Simulation summary

Formula; Symmetry; System; Functional; Remark; Result; experiment
Cu2In2Se3S; No. 5; +1.6% uniaxial strain along [010], other dimensions held; WC; -; calculated band gap 0.00 eV; CuInS0.5Se1.5 (alloy, I-42d): band gap 1.0 eV (film, spray pyrolysis)
YbSi; No. 63; +3% biaxial strain in the (100) plane, other dimensions held; DFT (r2SCAN); -; "density of states within about 0.2 eV of the Fermi level 0.316 states/eV per atom; mean Fermi velocity 4.294 10⁵ m/s; energy relative to the unstrained cell 18.22 meV/atom; mean in-plane stress, positive in tension 3.945 GPa"; -
GaAlN2; No. 156; -; DFT (PBEsol); -; "lowest optical phonon at the zone centre (negative if imaginary) 85.92 cm⁻¹; mean electronic relative permittivity 5.238; long-wavelength refractive index (mean over directions) 2.289; birefringence (extraordinary less ordinary index) -0.009"; Al0.5Ga0.5N (alloy, P63mc): electronic permittivity 4.4 (film, in the basal plane, infrared ellipsometry)
Mg3ZnS4; No. 65; -; SevenNet-0 (machine-learned potential); without LO-TO splitting; top optical phonon 302 cm-1; -
TiW; No. 65; +3.6% uniaxial strain along [001]; DFT (LDA); -; volume 15.4 Å³/atom; -
In3NPAs; No. 8; +1.6% uniaxial strain along [001]; DFT (PBE); -; "lattice constant a 13.45 Å; lattice constant b 4.018 Å; lattice constant c 5.772 Å; density 5.473 g/cm³; mean distance to the nearest neighbour 2.350 Å; shortest distance from P to its first shell of neighbours 2.558 Å"; -
Mg3Al2N4; No. 15; +1.2% uniaxial strain along [100]; DFT (r2SCAN); -; mean electron mass 0.29 m_e; -
Ti4WC5; No. 166; +0.8% biaxial strain in the (0001) plane; DFT (LDA); -; calculated band gap 0.00 eV; -